Calculated properties

1. ordered In$_{0.5}$Ga$_{0.5}$N [P-4m2], +3% uniaxial strain along [110], other dimensions held: PBEsol average nearest-neighbor distance ⟨d$_{NN}$⟩ 2.037 Å, shortest bond length from N to its first coordination sphere 1.996 Å, distance from nitrogen to the furthest atom in its first coordination sphere 2.160 Å
2. Au$_{2}$AgGe [P-6m2]: PBE+D3(BJ) near-Fermi-level density of states (DOS, window half-width ≈ 0.2 eV) 0.448 states/eV per atom, mean magnitude of the group velocity on the Fermi surface 8.186 10⁵ m/s
3. YLuAl2O6 [P-3m1]: r2SCAN calculated E$_{gap}$ 4.44 eV
4. ordered BiSbSe$_{1.5}$Te$_{1.5}$ [Cm], -1.5% biaxial strain in the (001) plane: PBE+D3(BJ) average volume per atom 29.4 Å³/atom
5. W$_{2}$CrO$_{9}$ [Cmmm]: PBE ρ$_{calc}$ 5.365 g/cm^3, average nearest-neighbor distance ⟨d$_{NN}$⟩ 1.863 Å, lattice constant a 7.419 Å, unit cell dimension b 12.43 Å, cell parameter along the c axis 3.783 Å, mean Cr-site bond distance (CN = 6) 1.838 Å
6. Sr$_{2}$NCl [R-3m], -1.5% biaxial strain in the (0001) plane: PBE average volume per atom 23.1 Å³/atom [experiment: unstrained Sr2NCl (R-3m): volume 22.81 Å³/atom (diffraction)]
7. rock-salt LuBi [Fm-3m], +0.8% uniaxial strain along [111]: PBEsol lowest optical phonon frequency at Γ (imaginary shown as negative) 119.0 cm-1
8. smithsonite (ZnCO3) [R-3c], -3.6% uniaxial strain along [0001], other dimensions held: PBEsol strain-induced change in total energy 6.853 meV/atom, uniaxial normal stress (compression negative) -6.076 GPa
9. ordered In$_{0.5}$Ga$_{0.5}$As [P3m1]: PBE+D3 ΔE$_{f}$ -0.27 eV/atom
10. Mn$_{7}$Co$_{5}$O$_{16}$ [C2]: PBE+U ΔE$_{f}$ -1.74 eV/atom
11. EuIn$_{2}$Si$_{2}$ [P4mm]: PBEsol (remark: doubtful: the k-mesh, or the interpolation on it, may be too coarse) near-Fermi-level density of states (DOS, window half-width ≈ 0.2 eV) 0.467 states/eV per atom, spin polarization P close to the Fermi level 54.18 %
12. ZrSn$_{3}$C$_{4}$ [P-43m], +1.5% uniaxial strain along [001]: PBEsol strain-induced change in total energy 1.302 meV/atom, uniaxial normal stress (compression negative) 1.776 GPa
13. Na$_{3}$Ag$_{3}$O$_{2}$I$_{2}$ [P-4m2]: PBEsol conduction-band effective mass 0.23 m0
14. Ti2Ag [I4/mmm]: r2SCAN (remark: without LO-TO splitting) ω$_{max}$(Γ) 295 cm-1
15. SnTe, free-standing 2D crystal: r2SCAN calculated E$_{g}$ (direct) 1.035 eV
16. BeMnSeS [Pmm2]: BLYP (remark: not the ground state; doubtful) conduction-band effective mass 1.52 m0
17. skutterudite NiSb$_{3}$: PBE ρ$_{calc}$ 7.104 g/cm^3, average nearest-neighbor distance ⟨d$_{NN}$⟩ 2.590 Å, lattice constant a 9.255 Å, mean Ni-site bond distance (CN = 6) 2.590 Å
18. rock-salt LaS [Fm-3m]: PBE average volume per atom 25.4 Å³/atom [experiment: volume 25.08 Å³/atom (diffraction)]
19. Ta$_{2}$MoHg [Fm-3m], at 8 GPa: PBEsol (remark: doubtful) electronic DOS g(E$_{F}$) 0.259 states/eV per atom, mean magnitude of the group velocity on the Fermi surface 2.451 10⁵ m/s
20. SnZnO$_{2}$ [P4mm], at 3 GPa: GLLB-SC conduction-band effective mass 0.48 m0
21. GeGa$_{2}$Se$_{2}$Te$_{2}$ [I-4m2]: SCAN calculated E$_{gap}$ 0.00 eV
22. AlGa$_{2}$As$_{3}$ [Imm2]: MACE-MPA-0 (machine-learned potential) average volume per atom 23.5 Å³/atom
23. luzonite-type In$_{0.75}$Ga$_{0.25}$As [P-43m], -1.5% uniaxial strain along [110]: LDA average volume per atom 25.9 Å³/atom
24. ordered Ta$_{0.4}$Nb$_{0.6}$N [R-3m], at 20 GPa: PBE relative volume change -5.484 %